Simulation summary

| compound | symmetry | case | functional | result | observed |
|---|---|---|---|---|---|
| rhombohedral Pa3AsN4 | R-3m, no. 166 | - | r²SCAN | magnetic moment 0.00 μB/atom | - |
| monoclinic Zn2RuCl6 | C2/m, no. 12 | - | r²SCAN+rVV10 | enthalpy of formation -1.16 eV/atom | - |
| monoclinic Tl2TiO3 | P21, no. 4 | - | r²SCAN | enthalpy of formation -2.05 eV/atom | - |
| YRh2 | P63/mmc | (21-30) surface | r²SCAN | γ_surf 1.89 J/m^2 | - |
| orthorhombic BaLaCuTe3 | Cmcm, no. 63 | - | r²SCAN | mean atomic volume 33.9 Å³ per atom | BaLaCuTe3 (Pnma): volume = 32.60 Å³/atom (diffraction) |
| monoclinic Cd8Sb2Te5 | C2/c, no. 15 | - | r²SCAN+rVV10 | magnetic moment 0.00 μB/atom | - |
| monoclinic PbMgMo3O12 | P21/c, no. 14 | - | r²SCAN | enthalpy of formation -2.01 eV/atom | - |
| Ta2Ru4SnGe | I41/amd | (102) surface | r²SCAN | work function 4.36 eV | - |